DFT results

Formula, Symmetry, System, Method, Theoretical Eg^dir [eV], expt.
GaYO3, "C2/m, No. 12", -, r²SCAN, 4.099, -
wurtzite BAs, P63mc, -1% biaxial strain in the (0001) plane, TASK, 2.831, "unstrained BAs (F-43m): smallest direct gap = 4.12 eV (298 K, ellipsometry)"
In2GaAlP4, R3m, -, GW (G₀W₀@PBE), 1.641, -
Sc2MgN2F2, "F-43m, No. 216", -, r²SCAN, 2.704, -
ordered Ga0.75Al0.25N, "Cm, No. 8", -, HSE06@PBE, 3.742, "Ga0.75Al0.25N (alloy, P63mc): band gap = 3.95 eV (film, 106 nm, 300 K, spectroscopic ellipsometry)"
rutile GeO2, P42/mnm, +2% uniaxial strain along [100], HSE06+D3(BJ), 3.510, "unstrained GeO2 (rutile, P42/mnm): band gap = 4.68 eV (10 K, optical absorption)"
Rb2MgCaF6, "Fm-3m, No. 225", -, BLYP, 6.873, -
chalcopyrite MgSiN2, "I-42d, No. 122", uniaxial [110] strain of +2%, PBE, 3.708, "MgSiN2 (Pna21): smallest direct gap = 6.35 eV (film, optical transmittance)"